Simulation summary

| Compound | Symmetry | Case | Theory | Result | measured |
|---|---|---|---|---|---|
| IrTa | #51 | Cu_Ta (site 2 of 2), 1-in-12 replacement | DFT-r2SCAN | a-axis length 13.68 Å; lattice constant b 2.860 Å; lattice parameter c 4.798 Å; mean distance between the dopant and its 12 nearest neighbours 2.784 Å; per-atom volume change ΔV/V0 -1.335 % | - |
| SnGe2Si5 | #156 | - | DFT-r2SCAN | a-axis length 3.964 Å; lattice parameter c 26.34 Å | - |
| In3Se4 | #166 | Na_In (6-fold site), 1-in-12 replacement | r2SCAN+D3(BJ) | a-axis length 3.985 Å; lattice parameter c 38.12 Å; mean distance between the dopant and its 6 nearest neighbours 2.884 Å; per-atom volume change ΔV/V0 -0.908 % | - |
| wurtzite-kesterite ZnCu2SiS4 | - | Sb_Si, 1-in-4 replacement | DFT-r2SCAN | a-axis length 6.179 Å; lattice constant b 6.443 Å; lattice parameter c 9.683 Å; mean distance between the dopant and its 4 nearest neighbours 2.515 Å; per-atom volume change ΔV/V0 3.442 % | - |
| Fr2WOCl5 | I4mm | S substituting for O, 1 in 4 | DFT-r2SCAN | a-axis length 7.288 Å; lattice parameter c 10.72 Å; d_avg (doped site to nearest atom) 2.145 Å; per-atom volume change ΔV/V0 0.636 % | - |
| TiSn3SSe7 | Pm | Te substituting for Se (site 3 of 7), 1 in 14 | r2SCAN+D3(BJ) | a-axis length 6.570 Å; lattice constant b 3.759 Å; lattice parameter c 12.36 Å; mean distance between the dopant and its 3 nearest neighbours 2.879 Å; per-atom volume change ΔV/V0 1.828 % | - |
| InSb3S6 | Cmc21 | - | rVV10 | a-axis length 11.34 Å; lattice constant b 13.89 Å; lattice parameter c 6.768 Å | - |
| C15 TiCo2 | Fd-3m | Pb substituting for Ti, 1 in 8 | DFT-r2SCAN | a-axis length 6.625 Å; mean distance between the dopant and its 16 nearest neighbours 2.840 Å; per-atom volume change ΔV/V0 2.132 % | - |
| K3OBr | Pm-3m | - | DFT-HSE06 | a-axis length 5.221 Å | - |
| Ta2Te3 | #11 | - | r2SCAN+D3(BJ) | a-axis length 7.592 Å; lattice constant b 3.585 Å; lattice parameter c 10.26 Å; volumetric mass density 9.521 g cm⁻³; nearest-neighbor distance averaged over all atoms 2.764 Å; interaxial angle β in the conventional cell 111.5 degrees | - |
| Ta8Pt | I4/mmm | - | DFT-r2SCAN | a-axis length 9.678 Å; lattice parameter c 3.383 Å | - |
| Pt2S3 | #12 | B_S (site 3 of 3), 1-in-18 replacement | r2SCAN+D3(BJ) | a-axis length 6.135 Å; lattice constant b 3.542 Å; lattice parameter c 16.64 Å; mean distance between the dopant and its 3 nearest neighbours 2.051 Å; per-atom volume change ΔV/V0 0.475 % | - |
| IrSc2 | #227 | W_Sc (6-fold site), 1-in-16 replacement | DFT-r2SCAN | a-axis length 12.24 Å; mean distance between the dopant and its 6 nearest neighbours 2.602 Å; per-atom volume change ΔV/V0 -0.850 % | - |
| InAl4As3Sb2 | Cm | - | DFT-HSE06 | a-axis length 13.88 Å; lattice constant b 4.218 Å; lattice parameter c 10.31 Å; volumetric mass density 4.360 g cm⁻³; nearest-neighbor distance averaged over all atoms 2.518 Å; interaxial angle β in the conventional cell 119.3 degrees | - |
| AsTe | #12 | - | r2SCAN+D3(BJ) | a-axis length 6.944 Å; lattice constant b 4.006 Å; lattice parameter c 22.95 Å; volumetric mass density 6.323 g cm⁻³; nearest-neighbor distance averaged over all atoms 2.802 Å; average distance d_avg from As to the 3 nearest atoms 2.748 Å | - |
| In5N2As3 | #8 | - | DFT-r2SCAN | a-axis length 6.799 Å; lattice constant b 20.43 Å; lattice parameter c 3.974 Å | - |
| Ga4InAu3Ca2 | #115 | Cd_Ga (site 1 of 3), 25% Cd doping | DFT-r2SCAN | a-axis length 4.272 Å; lattice parameter c 11.75 Å; mean distance between the dopant and its 4 nearest neighbours 2.750 Å; per-atom volume change ΔV/V0 3.585 % | - |
| HfPdNiAl | P63mc | - | DFT-r2SCAN | a-axis length 4.160 Å; lattice parameter c 8.298 Å | - |
| YSc2InN | P4/mmm | - | DFT-r2SCAN | a-axis length 4.503 Å; lattice parameter c 4.749 Å | - |
| IrBa2O4 | #139 | F_O (next to 1 Ir), 1-in-20 replacement | DFT-r2SCAN | a-axis length 4.024 Å; lattice parameter c 13.38 Å; d_avg (doped site to nearest atom) 2.269 Å; per-atom volume change ΔV/V0 0.848 % | - |
| Mo3WS3Se5 | #6 | N_Se (site 4 of 5), 1-in-10 replacement | r2SCAN+D3(BJ) | a-axis length 5.586 Å; lattice constant b 3.228 Å; lattice parameter c 12.78 Å; mean distance between the dopant and its 3 nearest neighbours 1.995 Å; per-atom volume change ΔV/V0 -1.848 % | - |
| C14 Os2Y | #194 | - | DFT-r2SCAN | a-axis length 5.272 Å; lattice parameter c 8.916 Å | a = 5.307, c = 8.79 Å (hexagonal Laves C14, MgZn2-type, 300 K, powder XRD) |
| ZnNiMg4 | #69 | Au_Mg (site 2 of 2), 1-in-16 replacement | DFT-PBEsol | a-axis length 8.980 Å; lattice constant b 8.948 Å; lattice parameter c 10.72 Å; mean distance between the dopant and its 13 nearest neighbours 2.976 Å; per-atom volume change ΔV/V0 -1.784 % | - |
| Cu2LuLaO2Se2 | #99 | - | DFT-r2SCAN | a-axis length 3.933 Å; lattice parameter c 8.773 Å | - |